Computed values

GFN1-xTB (tight binding) run on InGa2N3 (No. 186) finished: volume = 14 Å^3/atom
r²SCAN run on ordered Nb0.4Ta0.6C (No. 12) finished: near-Fermi-level density of states (DOS, window half-width ≈ 0.2 eV) = 0.332 states/eV per atom
HSE06@PBE run on SrAl2HfO6 (No. 44) finished: calculated min. direct gap = 5.883 eV
SevenNet-l3i5 (machine-learned potential) run on LaAuAl (P63/mmc) finished: G_H = 19.49 GPa, VRH Young's modulus = 52.84 GPa, ν_VRH = 0.356, longitudinal sound velocity v_l (polycrystalline) = 3.278 km s⁻¹, v_t (polycrystal) = 1.552 km s⁻¹, Θ_D (elastic) = 178.2 K
PBEsol run on Nb3Au (No. 223) finished: formation energy = -0.1 eV per atom
PBEsol run on LaYPt4Ga4 (No. 99) finished: volume = 18 Å^3/atom
r²SCAN run on zinc-blende AlP (No. 216) finished: average electron effective mass = 0.32 mₑ
PBEsol run on Ba2PbAs2 (No. 36) finished: calculated min. direct gap = 0.528 eV
LAK run on tetragonal SnF2, +2% isotropic strain within the (001) plane finished: volume = 18 Å^3/atom [lab value: unstrained SnF2 (P212121): volume 18.11 Å³/atom (diffraction)]
r²SCAN run on Zr3N2O3 (No. 36), -2.25% isotropic strain within the (001) plane finished: maximum distance from N to its first-shell neighbors = 2.221 Å, strain component in the direction normal to (001) = 1.840 %
LDA run on WReSe4 (No. 187) (remark: doubtful: it includes the strain energy of another functional's geometry) finished: formation energy = -0.3 eV per atom
LAK run on wurtzite BAs (P63mc) finished: min. optical phonon freq. at Γ (imag. as negative) = 147.4 cm-1